DFT results

With PET-OMat-S (machine-learned potential), we obtain for SnSi4 [Imma, No. 74] a volume of 23.1 Å³ per atom.
With PET-OMat-S (machine-learned potential), we obtain for Ga2AlSb3 [P3m1, No. 156] a volume of 30.1 Å³ per atom.
Calculations on Tl3InGa2C3 [P-62m, No. 189] with GGA-PBEsol yield a volume of 18.7 Å³ per atom.
Measurements on MgB2 (P6/mmm) at ambient pressure find a volume of 9.68 Å³/atom (diffraction). Calculations on AlB2-type magnesium diboride (at 3 GPa) with PW91 yield a volume of 9.4 Å³ per atom.
Calculations on Hf5NbN6 [P-3m1] (+1% biaxial strain in the (0001) plane) with r²SCAN yield a volume of 11.5 Å³ per atom.
With GGA-PBEsol, we obtain for TaSbO5 [I4mm, No. 107] (at 8 GPa) a volume of 17.4 Å³ per atom.
With PET-OMat-S (machine-learned potential), we obtain for HfZrCN [Pm, No. 6] (uniaxial strain ε = +2% along [010]) a volume of 12.5 Å³ per atom.
With PET-MAD-S 1.6+D3(BJ) (machine-learned potential), we obtain for 1T-HfSe2 [P-3m1] a volume of 25.1 Å³ per atom.
With PET-MAD-S 1.6 (machine-learned potential), we obtain for Ge3SiO8 [R-3, No. 148] a volume of 8.3 Å³ per atom.
With GGA-PBEsol, we obtain for CaZrMn2Co2 [Imm2, No. 44] (biaxial ε∥ = -1%, (001) plane) a volume of 14.2 Å³ per atom.
With PET-OMat-S (machine-learned potential), we obtain for PtNiGe2 [Pmc21] (-1% uniaxial strain along [001]) a volume of 15.2 Å³ per atom.
Calculations on Ga2BSbAs2 [P3m1] with r²SCAN yield a volume of 21.2 Å³ per atom.
Calculations on Hf2TiGeO8 [Cm, No. 8] with r²SCAN yield a volume of 12.9 Å³ per atom.
In experiments on KAlF4 (P4/mbm), the volume is 13.06 Å³/atom (diffraction). Calculations on KAlF4 (potassium tetrafluoroaluminate) [I-4m2, No. 119] with GGA-PBEsol yield a volume of 14.9 Å³ per atom.
With PET-OMAD-S (machine-learned potential), we obtain for alpha-diniobium carbide [Pnma, No. 62] a volume of 13.8 Å³ per atom.
Experiment gives Ga2O3 (C2/m) at ambient pressure a volume of 10.44 Å³/atom (273 K, diffraction). Calculations on α-gallium oxide [R-3c, No. 167] (at 15 GPa) with MACE-MPA-0 (machine-learned potential) yield a volume of 9.3 Å³ per atom.
In the lab, SiO2 (P3221) shows a volume of 12.58 Å³/atom (diffraction). Calculations on α-quartz silica [P3_221, No. 154] with DFT-LDA yield a volume of 11.5 Å³ per atom.
Calculations on Hf5ZrCN5 [Cm, No. 8] with r²SCAN yield a volume of 11.8 Å³ per atom.
Calculations on LaAlZrO5 [Amm2] (at 6 GPa) with MS2 yield a volume of 14.6 Å³ per atom.
With PBE+U, we obtain for BaLaNi3O7 [Cm, No. 8] a volume of 15.1 Å³ per atom.
With GGA-PBE, we obtain for Hg2ZnTe3 [Imm2, No. 44] (uniaxial strain ε = -1.5% along [100]) a volume of 34.0 Å³ per atom.
Calculations on GeBiSbSe4 [I-4m2, No. 119] (at 4 GPa) with PET-MAD-S 1.6 (machine-learned potential) yield a volume of 25.4 Å³ per atom.
Calculations on W4Se5Te3 [Cm, No. 8] with optB88-vdW yield a volume of 23.7 Å³ per atom.
With GGA-PBEsol, we obtain for Ti6AlInC2 [Pmma, No. 51] (biaxial ε∥ = -1.5%, (100) plane) a volume of 14.2 Å³ per atom.
With PET-OMAD-S (machine-learned potential), we obtain for La2Hg [P6_3/mmc, No. 194] (remark: doubtful: it relaxed to a cell whose proportions differ from the given one's by over 8%) a volume of 29.8 Å³ per atom.
With PET-OMAD-S (machine-learned potential), we obtain for CSi3 [P3m1, No. 156] (uniaxial strain ε = +1.2% along [0001]) a volume of 14.6 Å³ per atom.
Calculations on AgCr2Ga3O8 [Pmna, No. 53] with PBE+U yield a volume of 11.3 Å³ per atom.
With PW91, we obtain for In2Ga3As5 [R3m, No. 160] (biaxial ε∥ = +1%, (0001) plane) a volume of 26.9 Å³ per atom.
With GFN1-xTB (tight binding), we obtain for CuAu-ordered GaAlAs2 (biaxial ε∥ = +1%, (001) plane) a volume of 23.0 Å³ per atom.
Calculations on ZrCrN2 [P-3m1, No. 164] with r²SCAN (remark: not the ground state) yield a volume of 10.8 Å³ per atom.
Calculations on TaWSe3Te [P3m1] with rVV10 yield a volume of 23.4 Å³ per atom.
As measured, unstrained CsO3Cl (R3m) has a volume of 19.67 Å³/atom (298 K, diffraction). With GGA-PBE, we obtain for CsO3Cl [R3m, No. 160] (biaxial ε∥ = -1.5%, (11-20) plane) a volume of 21.1 Å³ per atom.